DFT results

The (101) surface of NiRuSi4 in P4/mmm (t_film = 6.4 Å) was studied in r2SCAN (remark: doubtful: it includes the strain energy of another functional's geometry), where its surface energy equals 1.21 J/m^2. An atomically thin sheet of AlGaO3 in R3m (3 layers thick) was studied in r2SCAN+rVV10, where its calculated bandgap equals 0.00 eV. In experiments on AlGaO3 (alloy, R-3c), the band gap is 6.45 eV (film, XPS energy-loss onset). Within revPBE, a N substitutional on O (next to 3 Mg and 2 Zn) in MgO2Zn in P-6m2 (25% N-doped) (remark: doubtful: the moment doesn't fit the electron count, so bands are partly filled on this k-mesh) is found to have a M_tot per cell of 0.885 Bohr magnetons and a largest local magnetic moment (spin contribution) of 0.406 Bohr magnetons. Within r2SCAN, AuBiCuSn in P3m1 is found to have an atomic volume of 22.2 A^3/atom.